First-principles data

Crystal & Symmetry & Case & Functional & Remark & Result & observed \\
\hline
BiCaBaBr & R-3m & - & r2SCAN & - & average volume per atom 39.9 Å³/atom & - \\
BaSrSn2N4 & I-4 & - & TASK & - & calculated E_gap 2.41 eV & - \\
Al3GaInScP6 & P3 & - & PET-OMat-S+D3(BJ) (machine-learned potential) & - & average volume per atom 21.9 Å³/atom & - \\
Li5PS & P4/mmm & - & vdW-DF-cx & - & C13 26.79 GPa; C33 71.85 GPa; C44 49.91 GPa; isotropic Poisson ratio (VRH) 0.162; polycrystalline P-wave velocity 7.632 km/s; aggregate shear-wave velocity V_S 4.848 km/s & - \\
β-TeO3 & - & under uniaxial strain of -1.5% in the [0001] direction & PET-OMAD-S (machine-learned potential) & - & average volume per atom 12.2 Å³/atom & unstrained TeO3 (R-3c): volume 11.35 Å³/atom (diffraction) \\
Ba3SrPb2S8 & C2 & - & HSE06 & - & calculated minimum direct band gap 2.650 eV; orientationally averaged effective hole mass (harmonic average) 0.743 m_e; isotropic shear modulus μ (Hill approximation) 14.49 GPa; Young's modulus (Voigt–Reuss–Hill average) 37.23 GPa; isotropic Poisson ratio (VRH) 0.285; polycrystalline P-wave velocity 3.246 km/s & - \\
TiHfCN & P-6m2 & - & PET-MAD-S 1.6 (machine-learned potential) & without LO-TO splitting & ω_max(Γ) 711 cm^-1 & - \\
Ga2MgSiN4 & Pmm2 & - & PET-MAD-S 1.6 (machine-learned potential) & - & mean κ_lat (T = 300 K) 62.90 W m-1 K-1; isotopically pure lattice thermal conductivity κ_pure at 300 K, averaged over x, y and z 67.11 W m-1 K-1 & - \\
Cr3Si-type SnMo3 & - & +0.8% biaxial strain parallel to (110) & PBEsol & without LO-TO splitting & ω_max(Γ) 242 cm^-1 & - \\
SrSnO3 & C2/m & - & GW (G0W0 from r2SCAN) & - & calculated E_gap 4.10 eV & SrSnO3 (Pnma): band gap 3.9 eV (powder, 295 K, UV-Vis-NIR reflectance) \\
ordered Cu3Sn0.5Ge0.5 & P-6m2 & - & r2SCAN+SOC & - & E_form 0.04 eV atom⁻¹ & - \\
ZnHg6S2Se5 & R3m & applied [0001]–[1-100] shear of +1.12% & HSE06 & - & strain energy 0.173 meV per atom; shearing stress (τ) 0.179 GPa & - \\
orthorhombic GeS & Pnma & - & LDA & doubtful: it relaxed to a cell whose proportions differ from the given one's by over 8% & lowest zone-center optical phonon frequency (negative if imaginary) 55.58 cm^-1 & - \\
TaAlO4 & F-43m & - & HSE06 & without LO-TO splitting & ω_max(Γ) 1078 cm^-1 & - \\
Cu3In4 & Cmmm & - & PBEsol & - & lowest zone-center optical phonon frequency (negative if imaginary) 25.20 cm^-1 & - \\
ZrSi2O6 & C2/m & - & r2SCAN & - & static relative permittivity 25.1 & - \\
Mo2PbBaO6 & Fm-3m & - & LDA & - & average volume per atom 12.4 Å³/atom & - \\
VTe2 & R3m & - & HSE06 & - & highest spin magnetic moment among all atomic sites 1.498 μ_B & - \\
Ru2Ni & P-3m1 & +0.8% biaxial strain in the (0001) plane & PBEsol & - & intrinsic resistivity at 300 K 15.6 uOhm cm & - \\
AlHfTi6 & P-6m2 & - & PBEsol+DMFT & - & calculated E_gap 0.00 eV & - \\
ZrCaK2S4 & P2/m & - & LDA & - & calculated E_gap 0.91 eV & - \\
CrTi2 & Cmcm & at 8 GPa & PET-OMAD-S (machine-learned potential) & without LO-TO splitting & ω_max(Γ) 279 cm^-1 & - \\
Sr2LaCu & P4mm & on the lattice of Ca2LaCu & LDA & - & near-Fermi-level density of states (DOS, window half-width ≈ 0.2 eV) 1.222 states/eV per atom; average band velocity magnitude at E_F 2.526 10⁵ m/s & - \\
Ga2Se2Te & I4_1md & +3% biaxial strain parallel to (100) & BLYP & - & strain energy 7.212 meV per atom; average in-plane stress (tensile positive) 1.191 GPa & - \\